Simulation summary

Formula; Space group; Method; Ce(III) luminescence Stokes shift (est.) [eV]; Estimated PL linewidth of each Ce(III) doublet component at T = 300 K [meV]
fergusonite lutetium tantalate; C2/c, no. 15; an estimate of Ce³⁺'s light (PBEsol ΔSCF and a learned potential's force constants); 0.37; 273